DFT results

formula & symmetry & case & experimental value & method & remark & result \\
\hline
Hg$_{4}$S$_{3}$Se & P3m1, No. 156 & - & - & Stillinger-Weber (force field) & - & G$_{H}$ 22.69 GPa; VRH Young's modulus 60.85 GPa; C$_{11}$ 96.06 GPa; C$_{12}$ 50.38 GPa; C$_{13}$ 45.43 GPa; C$_{33}$ 100.3 GPa \\
CaO$_{2}$Sr & P$\bar{6}$m2, No. 187 & +2% uniaxial strain parallel to [1$\bar{1}$00] & - & PBE+D3 & - & average volume per atom 15.7 A^3/atom \\
Co$_{2}$Fe$_{3}$Ni & P4/mmm, No. 123 & (001) biaxial strain, ε = +3% & - & GGA-PBE & - & electronic DOS in a window of about ±0.2 eV centered on the Fermi energy 1.036 states/eV per atom; near-E$_{F}$ spin polarization -71.22 %; maximum local spin moment 2.767 Bohr magnetons; total energy per atom referenced to zero strain 9.084 meV per atom; ⟨σ$_{∥}$⟩ (tension positive) 4.395 GPa \\
Cl$_{3}$CsCu$_{2}$ & Cmcm, No. 63 & - & Cl3CsCu2 (Cmcm): optical gap = 4.33 eV (film, 90 K, optical absorption) & GGA-PBE & - & calculated band gap 1.89 eV \\
CSnTi$_{2}$ MAX phase & - & (0001) biaxial strain, ε = +1.6% & - & LDA & - & calculated band gap 0.00 eV \\
C40 CrSi$_{2}$ & P6$_{2}$22, No. 180 & pressurized to 1.5 GPa & - & r²SCAN & - & ΔV/V$_{0}$ -0.672 % \\
PdRuCo8 & P2/m & -3% biaxial strain in the (010) plane & - & MACE-MPA-0 (machine-learned potential) & - & average volume per atom 11.4 A^3/atom \\
SnPbS2 & P4/mmm & - & SnPbS2 (teallite, Pnma): density = 6.36 g/cm³ (measured specific gravity) & GGA-PBEsol & - & cell parameter a 4.121 angstrom; c-axis lattice parameter 5.826 angstrom; ρ 6.548 g cm⁻³; average nearest-neighbor distance ⟨d$_{NN}$⟩ 2.913 angstrom \\
In$_{3}$Li$_{5}$O$_{4}$ & C2/m, No. 12 & - & - & GGA-PBEsol & - & average volume per atom 13.3 A^3/atom \\
CNTi$_{2}$ & R$\bar{3}$m, No. 166 & +4.5% uniaxial strain parallel to [1$\bar{1}$00] & - & GGA-PBEsol & - & electronic DOS in a window of about ±0.2 eV centered on the Fermi energy 0.345 states/eV per atom; mean Fermi speed 5.769 10⁵ m/s \\
rutile GeO$_{2}$ & - & - & bulk modulus = 265 GPa (rutile type, K' fixed at 4, high-pressure X-ray diffraction) & PET-OMAD-S+D3(BJ) (machine-learned potential) & - & bulk elastic modulus 235 GPa \\
Ga$_{2}$In$_{2}$SeTe$_{3}$ & Fmm2, No. 42 & (100) biaxial strain, ε = +3% & - & RPBE & - & hole conductivity effective mass (directional harmonic mean) 0.545 m_e; total energy per atom referenced to zero strain 6.353 meV per atom; ⟨σ$_{∥}$⟩ (tension positive) 0.640 GPa \\
In$_{2}$SSe & - & ultrathin sheet, in-plane ε$_{xx}$ = ε$_{yy}$ = -2% & - & LAK & doubtful & ionisation energy 6.74 eV \\
CoGeNiSi & Pmm2, No. 25 & - & - & LAK & - & average volume per atom 12.2 A^3/atom \\
Co$_{3}$Ge$_{2}$SiTi$_{3}$ & P$\bar{6}$, No. 174 & - & - & SevenNet-0 (machine-learned potential) & without LO-TO splitting & highest Γ-point phonon frequency 354 1/cm \\
MgO$_{6}$ReSr$_{2}$ & Fm$\bar{3}$m, No. 225 & - & - & GGA-PBE & - & net magnetic moment μ 0.10 μB per atom \\
Co & Fm-3m & - & Co (cubic close-packed (fcc), nanocrystalline, Fm-3m): ordered moment = 1.8 μB (film, 21.6 nm, for Co, 300 K, SQUID magnetometry) & GGA-PBE & - & electronic DOS in a window of about ±0.2 eV centered on the Fermi energy 1.174 states/eV per atom; mean Fermi speed 3.743 10⁵ m/s; near-E$_{F}$ spin polarization -73.58 %; maximum local spin moment 1.739 Bohr magnetons \\
Al$_{3}$GaO$_{6}$ & R$\bar{3}$, No. 148 & R$\bar{3}$ ordered phase, 50% dissimilar pairs & - & GGA-PBEsol & - & energy per atom referenced to the R3 atomic arrangement 3.133 meV per atom \\
CsCl-type BrK & - & - & BrK (Fm-3m): band gap = 7.6 eV & HSE06@PBE & - & calculated lowest direct bandgap 5.544 eV \\
D03 AlFe$_{3}$ & - & pressurized to 5 GPa & AlFe3 (Fm-3m) at ambient pressure: band gap = 0 eV (metallic, no gap) & LDA & - & calculated band gap 0.00 eV \\
Co$_{3}$Rh & Cmmm, No. 65 & - & - & rSCAN & - & electronic DOS in a window of about ±0.2 eV centered on the Fermi energy 0.863 states/eV per atom; mean Fermi speed 3.768 10⁵ m/s; near-E$_{F}$ spin polarization -60.27 %; maximum local spin moment 2.014 Bohr magnetons \\
NTa & P6$_{3}$/mmc, No. 194 & - & - & WC & doubtful & mean Fermi speed 4.949 10⁵ m/s \\
AsIn$_{3}$Sb$_{2}$ & I$\bar{4}$m2, No. 119 & (100) biaxial strain, ε = -0.75% & - & GGA-PBEsol & - & c-axis lattice parameter 18.93 angstrom; ρ 5.705 g cm⁻³; average nearest-neighbor distance ⟨d$_{NN}$⟩ 2.733 angstrom; distance from arsenic to the closest atom in its first coordination shell 2.671 angstrom; longest As–neighbour distance in the first coordination sphere 2.680 angstrom; perpendicular strain ε$_{⊥}$ along the (100) normal 0.585 % \\
Se$_{2}$Ta & - & ultrathin sheet, in-plane ε$_{xx}$ = ε$_{yy}$ = +2.4% & - & PET-OMAD-S (machine-learned potential) & - & total energy per atom referenced to zero strain 13.20 meV per atom; mean in-plane 2D stress (positive = tensile) 2.527 N/m \\
Hf$_{2}$LaO$_{7}$Sc & C2/c, No. 15 & C2 ordered phase, 33% dissimilar pairs & - & GGA-PBEsol & - & enthalpy of formation -3.48 eV per atom \\
rocksalt SeSr & - & - & zone-centre TO phonon = 141 cm⁻¹ & PET-OMat-S (machine-learned potential) & without LO-TO splitting & highest Γ-point phonon frequency 126 1/cm \\
Ge$_{2}$NaZn$_{2}$ & I4/mmm, No. 139 & - & - & PBE+D3(BJ) & - & average volume per atom 19.0 A^3/atom \\
PtSi$_{5}$W$_{2}$ & P4/mmm, No. 123 & - & - & GGA-PBEsol & - & average volume per atom 14.0 A^3/atom \\
Au$_{3}$CuSn$_{4}$ & P$\bar{3}$m1, No. 164 & +0.8% uniaxial strain parallel to [1$\bar{1}$00] & - & PET-MAD-S 1.6 (machine-learned potential) & - & average volume per atom 21.9 A^3/atom \\
AsNi$_{2}$Sb & P$\bar{6}$m2, No. 187 & - & - & GGA-PBEsol & without LO-TO splitting & highest Γ-point phonon frequency 290 1/cm \\
Ba$_{2}$BiO$_{6}$Ta & R$\bar{3}$, No. 148 & - & Ba2BiO6Ta (R-3): band gap = 3.2 eV (film, 40 nm, optical absorption) & HSEsol & - & calculated band gap 3.52 eV \\
MgSi$_{8}$Ti$_{11}$ & P4/m, No. 83 & (001) biaxial strain, ε = +1.6% & - & GGA-PBE & - & cell parameter a 6.816 angstrom; c-axis lattice parameter 6.748 angstrom; ρ 4.108 g cm⁻³; average nearest-neighbor distance ⟨d$_{NN}$⟩ 2.533 angstrom; distance from silicon to the closest atom in its first coordination shell 2.398 angstrom; longest Si–neighbour distance in the first coordination sphere 2.736 angstrom \\